First-principles data

Q: What does r2SCAN meta-GGA give for Al4P3As (Amm2)?
A: The volume is 21.1 Å³/atom.

Q: What does GGA-PBEsol give for AuAg2CuIn (R3m, #160) (at 6 GPa)?
A: The volume is 16.1 Å³/atom.

Task: estimate the spline MEAM (force field) result for Ta (Im-3m).
Answer: volume 18.4 Å³/atom
Measurements on it find a volume of 18.06 Å³/atom (diffraction).

Q: What does MEAM (force field) give for FeCo2Ni (P4/mmm, #123) (-1% uniaxial strain along [100])?
A: The volume is 11.2 Å³/atom.

Q: What does rigid-ion Morse (force field) give for ordered Ba0.5Sr0.5O (R-3m, #166)?
A: The volume is 18.8 Å³/atom.

Task: estimate the SevenNet-l3i5 (machine-learned potential) result for Sr2BiTaO6 (P4/mmm, #123) (at 6 GPa).
Answer: volume 14.9 Å³/atom

Task: estimate the GGA-PBEsol result for ordered W0.75Mo0.25O3 (P4, #75) (+2% biaxial strain in the (001) plane).
Answer: volume 14.0 Å³/atom

Task: estimate the GFN1-xTB (tight binding) result for W3ZrS4Se4 (P3m1).
Answer: volume 18.9 Å³/atom

Q: What does PET-OMat-S (machine-learned potential) give for TiNbCN (R3m, #160)?
A: The volume is 10.6 Å³/atom.

Task: estimate the PET-MAD-S 1.6 (machine-learned potential) result for zinc-blende InSb.
Answer: volume 35.0 Å³/atom
Experimentally, InSb (F-43m) has a volume of 34.12 Å³/atom (diffraction).

Q: What does r2SCAN meta-GGA give for AgTaS3 (R3c, #161)?
A: The volume is 20.4 Å³/atom.
As measured, AgTaS3 (Cmc21) has a volume of 18.39 Å³/atom (diffraction).

Q: What does DFT-LDA give for HfWTi2O8 (Cm, #8)?
A: The volume is 12.4 Å³/atom.

Q: What does GGA-PBE give for NaLiTaNbSe6 (R3, #146)?
A: The volume is 23.8 Å³/atom.

Q: What does GGA-PBE give for ordered Sc0.625Al0.375N (Pm, #6) (Pm order with 33% unlike pairs)?
A: The volume is 10.4 Å³/atom.

Q: What does CHGNet 0.3.0 (machine-learned potential) give for Sr4MgHf3O10 (I-4m2)?
A: The volume is 17.3 Å³/atom.

Q: What does DFT-LDA give for In2AlPAs2 (Cm) (+0.8% uniaxial strain along [010])?
A: The volume is 24.6 Å³/atom.